{"formula": "FeAl", "sg": "Imma", "xc": "r2SCAN meta-GGA", "energy of formation [eV/atom]": -0.2, "experimental value": "FeAl (Pm-3m): formation enthalpy -50 kJ/mol (thermochemical measurement)"}
{"formula": "K2MgSiO4", "sg": "Pca21", "xc": "r2SCAN meta-GGA", "net moment [μB/atom]": 0.0}
{"formula": "TiSnBO3N", "sg": "P3", "xc": "HSE06 hybrid DFT", "computed band gap [eV]": 2.5}
{"formula": "BaYScTe4", "sg": "Pnma", "case": "(001) facet", "xc": "r2SCAN meta-GGA", "surface energy [J/m2]": 0.5}
{"formula": "GeSi2O6", "sg": "P42/mnm", "xc": "r2SCAN+rVV10", "volume [Å³/atom]": 8}
{"formula": "Ba2Ti2Si2O", "sg": "I4/mmm", "xc": "r2SCAN meta-GGA", "volume [Å³/atom]": 26}
{"formula": "HfZr2O6", "sg": "P42/nmc", "xc": "HSE06 hybrid DFT", "computed band gap [eV]": 5.8}
{"formula": "Ag2BiCuAl4O12", "sg": "Immm", "xc": "r2SCAN meta-GGA", "density [g/cm³]": 6.77, "energy above competing phases [meV/atom]": 47, "cohesive energy [eV/atom]": 4.92}
{"formula": "MnThU3N8", "sg": "I4mm", "xc": "r2SCAN meta-GGA", "largest atomic moment [μB]": 2.32, "magnetisation [T]": 0.00, "lead of parallel spins over the best other order [meV per magnetic atom]": -270}
{"formula": "Ba4MnIr4Cu", "sg": "P2/m", "xc": "r2SCAN meta-GGA", "largest atomic moment [μB]": 3.76, "magnetisation [T]": 0.00, "size of the spin polarisation at Fermi level [%]": 0.00, "lead of parallel spins over the best other order [meV per magnetic atom]": -31}
{"formula": "orthorhombic KCaF3", "sg": "Pnma", "xc": "r2SCAN meta-GGA", "volume [Å³/atom]": 17}
{"formula": "Ac4Mg3Ir2", "sg": "P2/m", "xc": "r2SCAN+rVV10", "energy of formation [eV/atom]": -0.4}
{"formula": "Cs2Ge2Si2O9", "sg": "P-3", "xc": "HSE06 hybrid DFT", "computed least direct gap [eV]": 5.80}
{"formula": "OsPt2Sb2As2Te2", "sg": "Pca21", "case": "temperature: 300", "xc": "Boltzmann equation in PET-MAD, on a structure that the potential relaxed and DFT didn't", "remark": "without scattering by electrons", "mean lattice thermal conductivity at 300 K by the Boltzmann equation in a learned potential [W/(m K)]": 10.65, "lattice thermal conductivity in its best direction at 300 K by the Boltzmann equation in a learned potential [W/(m K)]": 11.76, "lattice thermal conductivity in its worst direction at 300 K by the Boltzmann equation in a learned potential [W/(m K)]": 8.51, "ratio of the best direction's lattice thermal conductivity to the worst's at 300 K by the Boltzmann equation in a learned potential": 1.38, "mean lattice thermal conductivity with one isotope of each element at 300 K by the Boltzmann equation in a learned potential [W/(m K)]": 10.78, "lattice thermal conductivity along a at 300 K by the Boltzmann equation in a learned potential [W/(m K)]": 11.68}
{"formula": "ordered Sn0.25Ge0.5Si0.25", "sg": "Pc", "xc": "r2SCAN meta-GGA", "volume [Å³/atom]": 25}
{"formula": "SnNbO4", "sg": "Cmmm", "case": "(221) surface", "xc": "r2SCAN+rVV10", "surface energy [J/m2]": 0.5}
{"formula": "Ba2AcZr3AsO8", "sg": "Pmma", "xc": "r2SCAN meta-GGA", "net moment [μB/atom]": 0.0}
{"formula": "CsCuSe2", "sg": "Cmcm", "xc": "r2SCAN+rVV10", "density [g/cm³]": 3.89, "energy above competing phases [meV/atom]": 104, "cohesive energy [eV/atom]": 3.22}
{"formula": "PuB6O12", "sg": "R-3", "xc": "r2SCAN+rVV10", "bulk modulus [GPa]": 53}
{"formula": "Mg2ZnWN4", "sg": "Pmn21", "xc": "r2SCAN+rVV10", "net moment [μB/atom]": 0.0}
{"formula": "Sc5Pt26Te10", "sg": "I4", "xc": "r2SCAN meta-GGA", "mean surface energy of the equilibrium shape [J/m²]": 0.41, "share of the equilibrium shape on its main form of face [%]": 77, "flatness of the equilibrium shape": 6.51, "elongation of the equilibrium shape": 1, "sphericity of the equilibrium shape": 0.55, "formation energy of a 5 nm particle [eV per atom]": -0.620}
{"formula": "Lu6V5SiO24", "sg": "I-4m2", "xc": "r2SCAN+U", "shear modulus [GPa]": 57, "Young's modulus [GPa]": 153}
{"formula": "KW2N3", "sg": "P-6m2", "xc": "r2SCAN meta-GGA", "energy of formation [eV/atom]": -0.6}
{"formula": "KTi3N4", "sg": "R-3m", "xc": "DFT (PBEsol)", "net moment [μB/atom]": 0.0}